Calculated properties

Crystal  Symmetry  System  Functional  Remark  Result  experimental value
Ag2Sb2MnSe6  C2/m  -  r2SCAN meta-GGA  -  N(E) within ~0.4 eV of E_F 0.381 states/eV per atom; spin polarisation in the vicinity of the Fermi level 35.20 %; maximum site-projected spin moment 4.283 μ_B  -
In2Al2P3Sb  Cm, no. 8  -  DFT (PBEsol)  -  incompressibility 67 GPa  -
NbTi2SSe5  P3m1, no. 156  +2% biaxial strain in the (0001) plane  r2SCAN+rVV10  -  cell volume per atom 22 A^3/atom  -
Cd5Cu  Cmmm  at 8 GPa  r2SCAN meta-GGA  -  cell volume per atom 18 A^3/atom  -
MoRh6Ga  P4/mmm, no. 123  -  r2SCAN+SOC  doubtful: it includes the strain energy of another functional's geometry  ΔH_f -0.3 eV atom⁻¹  -
C8H6Br4  P-1, no. 2  at 4 GPa  rVV10  -  cell volume per atom 12 A^3/atom  C8H6Br4 (P-1) at ambient pressure: volume 14.70 Å³/atom (100 K, diffraction)
Y3ScGa4  Im-3m, no. 229  -  DFT (PBEsol)  -  cell volume per atom 21 A^3/atom  -
FeSe  P6_3/mmc, no. 194  -  LDA+SOC  -  total magnetic moment per atom 0.8 μB/atom  -
BeCu2PbTe4  P1, no. 1  -  SevenNet-0 (machine-learned potential)  -  cell volume per atom 29 A^3/atom  -
Pb7S5Se2  R-3m, no. 166  -  HSE06 hybrid DFT  -  calculated direct gap E_g,dir 0.846 eV  -
Cs3CrO8  I-42m, no. 121  -  DFT (PBEsol)  -  ΔH_f -1.3 eV atom⁻¹  -
KScSe2  P4/mbm, no. 127  -  DFT (PBEsol)  -  calculated band gap E_g 0.7 eV  -
cubic quadruple perovskite LaMn7O12  -  -  N12  -  total magnetic moment per atom 1.3 μB/atom  LaMn7O12 (C2/m): net moment 0.2 μB/atom (a remanent moment, at a low temperature, by magnetisation measurements, on a polycrystal)
MgLuPd4In2  R-3m, no. 166  -  AM05  -  N(E) within ~0.2 eV of E_F 0.367 states/eV per atom  -
SnSi5  P2/c, no. 13  -  DFT (PBEsol)  without LO-TO splitting  highest Γ-point phonon frequency 489 cm⁻¹  -
HfPd2NiGe2  P-4m2, no. 115  -  SevenNet-l3i5 (machine-learned potential)  -  ΔH_f -0.5 eV atom⁻¹  -